Simulation summary

When AlIn5P6 (space group Cm) is calculated with r2SCAN, the ΔHf is -0.42 eV per atom. We ran PBE+U on MoO8Sr4V (space group Cmmm) and found that its highest spin moment of any atom is 1.750 Bohr magnetons. We ran PBE+D3(BJ) on Hf3ZrS8 (space group C2/m) (+2% uniaxial strain along [001]) and found that its reciprocal of the direction-averaged inverse hole effective mass is 0.658 m_0, its ΔE vs. the undeformed cell is 3.485 meV per atom and its σ_uniaxial (tensile > 0) is 2.650 GPa. We ran PET-OMat-S (machine-learned potential) on HgSTeZn (space group R3m) and found that its bulk modulus is 42 GPa. We ran MACE-MPA-0 (machine-learned potential) on BaO6SrZr2 (space group Cmcm) (+0.8% isotropic strain within the (001) plane) and found that its V/N is 15.1 A^3/atom. When AsB3O6 (space group C2) is calculated with SevenNet-l3i5 (machine-learned potential), the ΔHf is -2.09 eV per atom. We ran HSE06 on Ga2SeTe (space group R3m) and found that its calculated Eg is 0.98 eV. In experiments on GaTe0.5Se0.5 (alloy, monoclinic, C2/m), the band gap is 1.8 eV (nanostructure, photoluminescence). We ran PBE on an atomically thin sheet of BiInSb4Se6Te3 (biaxial in-plane strain ε = +2.4%) (remark: doubtful) and found that its electron affinity is 4.60 eV.